Simulation summary

DFT-PBEsol predicts that Ni9Al2Ge (P4/mmm, #123) (+0.75% biaxial strain in the (100) plane) has a lattice constant c of 10.65 Å, a density of 8.254 g/cm³, a mean distance to the nearest neighbour of 2.484 Å, a shortest distance from Ni to its first shell of neighbours of 2.482 Å, a longest distance from Ni to its first shell of neighbours of 2.517 Å and a strain normal to the (100) plane of -0.920 %. When GaN (P63mc) at ambient pressure is measured, the highest zone-centre phonon is 692 cm⁻¹ (300 K, inelastic x-ray scattering). Tersoff (force field) gives wurtzite GaN (P63mc) (at 2.5 GPa) (remark: without LO-TO splitting) a highest zone-center phonon frequency of 801 cm⁻¹. r2SCAN+D4 predicts that Ag2InGaTe4 (Ama2, #40) (remark: doubtful: it includes the strain energy of another functional's geometry) has an energy relative to the I-4 order of 57.26 meV/atom. DFT-PBEsol gives InScAl2N4 (P-42m, #111) an elastic constant C33 of 240.5 GPa, an elastic constant C44 of 90.74 GPa, a Poisson's ratio (Hill average) of 0.320, a longitudinal speed of sound in a polycrystal of 7.603 km/s, a transverse speed of sound in a polycrystal of 3.915 km/s and an elastic Debye temperature of 562.7 K. r2SCAN+D3(BJ)-ATM gives HfZr4O10 (R-3m, #166) (at 15 GPa) a computed band gap of 4.06 eV. PBE+D3(BJ) predicts that SnZrS2Se2 (P2/m, #10) has a mean distance from the Zr site to its 6 nearest neighbours of 2.655 Å. PET-OMat-S (machine-learned potential) predicts that Fe3Pt3PdNi5 (Pm, #6) has a lowest optical phonon at the zone centre (negative if imaginary) of 78.40 cm⁻¹. Measurements on Cu3TaSe4 (P-43m) find a band gap of 2.36 eV (powder, optical measurement). DFT (LDA) predicts that sulvanite-type copper tantalum selenide has a computed band gap of 1.52 eV.